According to GFN1-xTB (tight binding), wurtzite gallium nitride (P6₃mc) (under biaxial strain of +0.8% in the (101̄0) plane) has an energy relative to the unstrained cell of 1.020 meV/atom and a mean in-plane stress, positive in tension of 1.562 GPa.

At the PBE0@PBE level, a 2D slab of MoSSe (-1% in-plane biaxial strain) shows a calculated band gap of 2.81 eV.

At the PBE+D3(BJ) level, Hf₂CS₂ (I4/mmm) shows a lowest optical phonon at the zone centre (negative if imaginary) of 50.43 cm⁻¹.

At the rigid-ion Morse (force field) level, cubic SrTiO3 (Pm-3m) (+1.6% uniaxial strain along [111]) shows an energy relative to the unstrained cell of 2.860 meV/atom and a uniaxial stress, positive in tension of 4.729 GPa.

At the DFT (PBEsol) level, HgVLu (Fmm2) (under biaxial strain of -3% in the (010) plane) shows a largest spin moment on one atom of 2.450 μB and a mean in-plane stress, positive in tension of -7.076 GPa.

According to DFT (PBEsol), a sheet of VWTe4 has a density of states within about 0.2 eV of the Fermi level of 0.587 states/eV per atom, a spin polarisation near the Fermi level of -20.92 % and a largest spin moment on one atom of 0.439 μB.

According to DFT (PBEsol), MoTi₃Si₃Ge (Pm) has a lattice constant a of 4.446 Å, a lattice constant b of 3.493 Å, a lattice constant c of 7.528 Å, a density of 5.632 g/cm³, a mean distance to the nearest neighbour of 2.549 Å and a β of the conventional cell of 91.15 °.

At the PW91 level, TaLi₂AsO₆ (R3) shows a calculated smallest direct gap of 3.127 eV.

At the DFT (PBEsol) level, In2AlP3 (I-4m2) shows a volume of 24.0 Å³ per atom.

At the DFT (PBEsol) level, cubic double perovskite strontium nickel molybdate (under biaxial strain of -2% in the (001) plane) shows a density of 6.067 g/cm³, a mean distance to the nearest neighbour of 2.066 Å, a shortest distance from Sr to its first shell of neighbours of 2.708 Å, a longest distance from Sr to its first shell of neighbours of 2.760 Å and a strain normal to the (001) plane of 1.766 %.

At the DFT (PBEsol) level, ZnGeN2 (R3m) (+2% uniaxial strain along [0001], other dimensions held) shows a lowest optical phonon at the zone centre (negative if imaginary) of 121.3 cm⁻¹.

According to MACE-MPA-0 (machine-learned potential), RuMoV₂ (Fm3̄m) (at p = 3 GPa) has a lowest optical phonon at the zone centre (negative if imaginary) of 192.0 cm⁻¹.

According to DFT (PBEsol), SnSSe (Cm) has a volume of 24.8 Å³ per atom.

According to DFT-LDA, Pb3Sn (P-4m2) (remark: doubtful) has a mean Fermi velocity of 6.764 10⁵ m/s.

At the DFT (PBE) level, LaTaO₄ (lanthanum tantalate) (P4̄m2) (with the lattice vectors of YTaO₄) (remark: without LO-TO splitting) shows a top optical phonon of 711 cm⁻¹. Experiment gives unstrained LaTaO4 (P21/c) a highest zone-centre phonon of 832 cm⁻¹ (polycrystal, 97.5% dense, infrared reflectivity fit).

According to DFT (PBEsol), AlSc₂Y₂N₅ (Cm) (under uniaxial strain of -1.2% in the [100] direction) has a volume of 12.0 Å³ per atom.